Computed values

compound; space group; system; lab value; functional; remark; calculated direct band gap [eV]
monoclinic antimony(III) sulfide (Sb₂S₃); C2/m; -; Sb2S3 (Pnma): smallest direct gap 1.72 eV (single crystal, optical absorption); HSE06; -; 1.591
tetragonal MgZnO₂; P4mm; ε = +1.5% along [001], all other strain components zero; MgZnO2 (alloy, P63mc): band gap 4.5 eV (film); HSE06@PBE; -; 4.454
orthorhombic lead zirconate titanate 50/50 (Pb₂ZrTiO₆); Pmm2; ε_[010] = -4.5%, uniaxial; -; PBEsol0; -; 4.248
1T-hafnium(IV) sulfide; P3̄m1; -; -; GW (G₀W₀@PBE); -; 2.706
trigonal Ge₅Si; P3m1; -; -; GFN1-xTB (tight binding); -; 0.273
ZrMo2O8; C2/c; -; -; HSE06@PBE; -; 4.678
trigonal MgCdZnS₃; P3m1; -; -; HSE06@PBE; -; 2.626
trigonal Al₃SbAs₂; P3m1; cell parameters taken from Ga₃SbAs₂; -; mBJ; -; 1.261
cubic magnesium monoxide (MgO); F4̄3m; -; MgO (rocksalt, Fm-3m): band gap 7.77 eV (300 K); GW (G₀W₀@PBE); -; 5.819
rutile GeO2; P42/mnm; -3% biaxial strain in the (001) plane; unstrained GeO2 (rutile, P42/mnm): band gap 4.68 eV (10 K, optical absorption); HSE06@PBE; -; 3.291
rhombohedral BiAlO₃; -; ε_[0001] = -2.4%, uniaxial; -; HSEsol; -; 3.980
orthorhombic Sc₂AlN₃; Immm; -; -; PBEsol; -; 1.534
tetragonal Cs₂Cu₂TiSe₄; P4₂/mcm; under 1.5 GPa; -; PBE; -; 1.563
monoclinic MgCd₅S₃Te₃; Pm; -; -; PBE; -; 0.637
rhombohedral MgZnSe₂; R3m; -; -; HSE06@PBE; -; 2.646
SnSe; -; sheet, +3% biaxial strain in its plane; -; WC; doubtful: the k-points may have missed a band edge, or a crossing of bands; 0.981